{"formula": "trigonal Mo3MnGa2C2(11-20) slab", "sg": "P3m1", "case": "thickness t = 6.0 Å", "xc": "r2SCAN meta-GGA", "magnetic moment per atom [μB per atom]": 0.51}
{"formula": "YPdGa2", "sg": "Cmcm", "case": "Cd substituting for Ga, 1 in 16", "xc": "r2SCAN meta-GGA", "substitutional energy [eV]": 0.82}
{"formula": "monoclinic WMoS3Se", "sg": "C2/m", "case": "2D form, layer count 2", "xc": "rVV10", "electron affinity [eV]": 4.55}
{"formula": "triclinic BaSr3Cu4O6", "sg": "P1", "xc": "HSE06 hybrid DFT", "cell volume per atom [A^3/atom]": 19.2}
{"formula": "triclinic HgTeCl", "sg": "P-1", "case": "2D form, layer count 2", "xc": "HSE06+D3", "calculated band gap [eV]": 1.69}
{"formula": "tetragonal Ti2Ni2Al(101) slab", "sg": "P4/mbm", "case": "thickness t = 9.6 Å", "xc": "HSE06 hybrid DFT", "work function Φ [eV]": 3.66}
{"formula": "hexagonal Ru2Co3Cu5", "sg": "P-6m2", "xc": "PET-OMat-S (machine-learned potential)", "enthalpy of formation [eV per atom]": 0.10}
{"formula": "orthorhombic AuAg4Ga", "sg": "Amm2", "case": "Sn-for-Ga substitution, sublattice concentration 1/6", "xc": "BEEF-vdW", "remark": "doubtful: it includes the strain energy of another functional's geometry", "substitutional energy [eV]": 0.15}
{"formula": "tetragonal Cd4ZnS4Te(100) slab", "sg": "I-4m2", "case": "thickness t = 8.3 Å", "xc": "HSE06 hybrid DFT", "calculated direct band gap [eV]": 1.782}
{"formula": "triclinic NaTePO5", "sg": "P-1", "case": "N-for-O substitution (site 5 of 5), sublattice concentration 1/20", "xc": "HSE06 hybrid DFT", "calculated maximum gap around the Fermi energy [eV]": 2.827, "calculated energy gap between occupied and unoccupied states [eV]": 2.105, "net μ_spin per cell [Bohr magnetons]": 1, "highest spin moment of any atom [Bohr magnetons]": 0.547, "measured": "undoped NaTePO5 (P-1): band gap = 3.83 eV (powder, 298 K, UV-vis-NIR diffuse reflectance)"}
{"formula": "orthorhombic Hg3SSeTe", "sg": "Imm2", "case": "neutral Se antisite on the Te site, relative to the pure elements, supercell of 30 atoms", "xc": "BLYP", "remark": "doubtful: it includes the strain energy of another functional's geometry", "formation energy E_f [eV]": -0.58}
{"formula": "monoclinic Hf2ZrO", "sg": "C2", "xc": "SG4", "average DOS within approximately ±0.4 eV of the Fermi level [states/eV per atom]": 0.595, "mixing energy relative to Zr3O and Hf3O in the P6322 structure [meV per atom]": 1.025}
{"formula": "Nb2Ru3", "sg": "I4/mmm", "xc": "DFT (PBEsol)", "average DOS within approximately ±0.4 eV of the Fermi level [states/eV per atom]": 0.759}
{"formula": "tetragonal Ta4Ru5Zn(110) slab", "sg": "P4/mmm", "case": "thickness t = 8.9 Å", "xc": "r²SCAN+SOC", "work function Φ [eV]": 4.69}
{"formula": "TiSnS4", "sg": "P21/c", "xc": "HSE06 hybrid DFT", "remark": "doubtful: it includes the strain energy of another functional's geometry", "enthalpy of formation [eV per atom]": -0.62}
{"formula": "rhombohedral BSe", "sg": "R3m", "case": "2D form, 1 ML", "xc": "HISS", "ionisation energy [eV]": 6.43}
{"formula": "tetragonal TiTa3Co8", "sg": "P-4m2", "xc": "r²SCAN+rVV10", "average DOS within approximately ±0.4 eV of the Fermi level [states/eV per atom]": 1.073, "spin polarization around the Fermi energy [%]": 1.45, "highest spin moment of any atom [Bohr magnetons]": 1.510}
{"formula": "tetragonal HfTi2Ge2", "sg": "P4/mbm", "xc": "DFT (PBEsol)", "c33 [GPa]": 206.8, "c44 [GPa]": 99.86, "Voigt-Reuss-Hill Poisson ratio ν_VRH": 0.231, "longitudinal sound speed in the polycrystalline material [km s⁻¹]": 5.595, "transverse acoustic velocity v_T in polycrystalline form [km s⁻¹]": 3.309, "Debye temperature from elastic constants [K]": 428.8}
{"formula": "A15 V3Pt", "case": "Co-for-Pt substitution, sublattice concentration 1/8", "xc": "DFT-LDA", "average DOS within approximately ±0.4 eV of the Fermi level [states/eV per atom]": 1.261}
{"formula": "tetragonal TaPd", "sg": "P4/nmm", "xc": "rev-vdW-DF2", "average DOS within approximately ±0.4 eV of the Fermi level [states/eV per atom]": 0.605}
{"formula": "hexagonal Mg14CuAl", "sg": "P-6m2", "case": "neutral native Al interstitial, relative to the pure elements, supercell of 48 atoms", "xc": "r²SCAN+D3(BJ)", "remark": "doubtful: it includes the strain energy of another functional's geometry", "formation energy E_f [eV]": 0.29}
{"formula": "LaIr2GeP", "sg": "P4/nmm", "case": "(100) surface, 4.1 Å film", "xc": "HISS+SOC", "work function Φ [eV]": 3.96}
{"formula": "cubic Mg7In", "sg": "Fm-3m", "case": "Ga-for-In substitution, sublattice concentration 1/8", "xc": "HSE06 hybrid DFT", "remark": "doubtful", "average DOS within approximately ±0.4 eV of the Fermi level [states/eV per atom]": 0.359}
{"formula": "monoclinic TaMo4S10", "sg": "Cm", "case": "neutral S monovacancy (site 6 of 10), relative to the pure elements, supercell of 30 atoms", "xc": "r²SCAN+SOC", "remark": "doubtful: it includes the strain energy of another functional's geometry", "formation energy E_f [eV]": 2.98}